Computed values

orthorhombic HfMnGa2 in #65 was studied in PET-OMat-S (machine-learned potential), where its lowest optical phonon at the zone centre (negative if imaginary) equals 69.30 cm⁻¹.

hexagonal Fe3AgB2 in #181 was studied in GGA-PBE, where its net moment equals 0.99 μB per atom.

tetragonal Sr3Zr2SnO9 in #123 was studied in HSE, where its theoretical smallest direct gap equals 4.961 eV.

Within PBE+rVV10L, CdSnSb2 in P3m1 (+2% uniaxial strain along [0001]) is found to have a density of states within about 0.2 eV of the Fermi level of 0.302 states/eV per atom, an energy relative to the unstrained cell of 2.140 meV/atom and a uniaxial stress, positive in tension of 1.027 GPa.

A 2D form of MoS2 (-1.5% uniaxial strain along a shortest lattice vector) was studied in GFN1-xTB (tight binding) (remark: without LO-TO splitting), where its top optical phonon equals 413 cm⁻¹.

Within rSCAN, a 2D form of CuF2 is found to have a largest spin moment on one atom of 0.766 μB.

Within PET-OMat-S (machine-learned potential), orthorhombic CrNbO4 in #31 is found to have a lowest optical phonon at the zone centre (negative if imaginary) of 47.71 cm⁻¹.

Within GGA-PBE, monoclinic ScGa5N6 in #8 (remark: doubtful: it includes the strain energy of another functional's geometry) is found to have an energy of formation of -0.61 eV per atom.

Within GFN1-xTB (tight binding), trigonal W2ZrS6 in #156 (-1.5% biaxial strain in the (0001) plane) is found to have a density of states within about 0.2 eV of the Fermi level of 0.135 states/eV per atom, an energy relative to the unstrained cell of 5.557 meV/atom and a mean in-plane stress, positive in tension of -3.356 GPa.

Within GGA-PBEsol, Fe6PtCo in P4/mmm (-3% biaxial strain in the (110) plane) is found to have a density of states within about 0.2 eV of the Fermi level of 0.709 states/eV per atom, a spin polarisation near the Fermi level of -37.87 %, a largest spin moment on one atom of 2.649 μB and a mean in-plane stress, positive in tension of -6.725 GPa.

Ag5CuSn2 in Pmm2 (-3% biaxial strain in the (100) plane) was studied in GGA-PBE, where its longest distance from Ag to its first shell of neighbours equals 3.018 Å and its strain normal to the (100) plane equals 3.702 %.

Mg6CdS7 in R-3m was studied in MACE-MPA-0 (machine-learned potential), where its lowest optical phonon at the zone centre (negative if imaginary) equals 50.58 cm⁻¹.

monoclinic InAl3AsBi3 in #8 was studied in WC, where its theoretical band gap equals 0.00 eV.

monoclinic MnPS3 in #12 was studied in optB88-vdW (remark: not the ground state), where its largest spin moment on one atom equals 4.298 μB. Experimentally, it has an ordered moment of 4.43 μB (monoclinic layered, antiferromagnetic, for Mn, neutron powder diffraction).

cubic SrTiO3 in Pm-3m (+4.5% biaxial strain in the (001) plane, other dimensions held) was studied in DFT-LDA (remark: without LO-TO splitting), where its top optical phonon equals 510 cm⁻¹. Experiment gives unstrained SrTiO3 (cubic perovskite, Pm-3m) a highest zone-centre phonon of 546 cm⁻¹ (earlier experimental reports).

rhombohedral Sn3Si5 in #160 (-1% biaxial strain in the (0001) plane) was studied in DFT-LDA (remark: doubtful), where its density of states within about 0.2 eV of the Fermi level equals 0.024 states/eV per atom.

monoclinic Ge8S3Se5 in #12 was studied in PET-OMat-S (machine-learned potential) (remark: without LO-TO splitting), where its top optical phonon equals 181 cm⁻¹.

Within WC, Zr2Ti2CN3 in R-3m (-0.75% biaxial strain in the (0001) plane) is found to have a density of states within about 0.2 eV of the Fermi level of 0.333 states/eV per atom.

orthorhombic HfTiSi4 in #38 (-2.4% biaxial strain in the (010) plane) was studied in MACE-MPA-0 (machine-learned potential), where its volume equals 14.8 Å³ per atom.

Within r²SCAN, tetragonal BaAl2ZrO6 in #121 is found to have a lattice constant a of 5.312 Å, a lattice constant c of 7.602 Å, a density of 5.861 g/cm³ and a mean distance to the nearest neighbour of 2.017 Å.

tetragonal K2MnZnF6 in #123 was studied in PBE+U, where its net moment equals 0.00 μB per atom.

Within GGA-PBEsol, monoclinic Nb5Pt3Si8 in #6 is found to have a density of states within about 0.4 eV of the Fermi level of 0.447 states/eV per atom.

Within GGA-PBE, rock-salt MgSe in Fm-3m (remark: without LO-TO splitting) is found to have a top optical phonon of 173 cm⁻¹.

beta-PtI2 (+4.5% shear strain between [100] and [010]) was studied in PBE0@PBE, where its theoretical smallest direct gap equals 2.347 eV.